First-principles data

TaZrTi2Si4 [Pmmm] / DFT (PBEsol) / formation energy per atom: -0.5 eV/atom
Be2SnSe6O, two-dimensional structure / PBEsol+D3(BJ) (remark: doubtful: it includes the strain energy of another functional's geometry) / formation energy per atom: -0.1 eV/atom
W2S3Se [P-3m1], P-3m1 order with 5% unlike pairs / DFT-LDA (remark: doubtful: it includes the strain energy of another functional's geometry) / formation energy per atom: -0.9 eV/atom
NbNiSi4 [R-3m] / DFT (r2SCAN) (remark: doubtful: it includes the strain energy of another functional's geometry) / formation energy per atom: -0.3 eV/atom
rock-salt InSe [Fm-3m] / PBEsol+D3(BJ) / formation energy per atom: -0.4 eV/atom; vs experimental value: InSe (R3m): formation enthalpy -118 kJ/mol (at 298 K)
Ge2Sn3S5Se5 [P3m1] / rev-vdW-DF2 / formation energy per atom: -0.3 eV/atom
Ba2FeTaO6 [P4/mmm] / DFT (PBEsol) / formation energy per atom: -2.7 eV/atom
Ta3Zr2CrN6 [P3m1] / PET-OMat-S (machine-learned potential) / formation energy per atom: -1.0 eV/atom